ScTmTeS2 [C2/m, no. 12] by r²SCAN → average volume per atom 27 Å³ per atom
ZnBaSb2 [I4/mmm, no. 139] by GGA-PBE → average volume per atom 31 Å³ per atom
MnNpF6 [Fm-3m] by r²SCAN+U → average volume per atom 20 Å³ per atom
Cu5Co2La4Si8 [P-42m, no. 111] by r²SCAN → average volume per atom 18 Å³ per atom
Tl3PS4 [P2_1, no. 4], no spin by r²SCAN+rVV10 → average volume per atom 27 Å³ per atom; vs experimental value: Tl3PS4 (Pnma): volume = 26.53 Å³/atom (diffraction)
Li2MgC2O6 [P-3, no. 147] by PBE0 → average volume per atom 12 Å³ per atom
AlNb3O6 [P63/mcm] by GGA-PBEsol → average volume per atom 11 Å³ per atom
Ti3O [P6322] by r²SCAN → average volume per atom 14 Å³ per atom; vs experimental value: Ti3O (P-31c): volume = 13.72 Å³/atom (diffraction)
ThFeI5Br [P1, no. 1] by r²SCAN+U → average volume per atom 44 Å³ per atom
OsSc4BrCl3 [P-1, no. 2] by HSEsol → average volume per atom 22 Å³ per atom
SrGeN2 [I-42d, no. 122] by GGA-PBE → average volume per atom 15 Å³ per atom
Cs2CuAcCl6 [Fm-3m] by r²SCAN+rVV10 → average volume per atom 31 Å³ per atom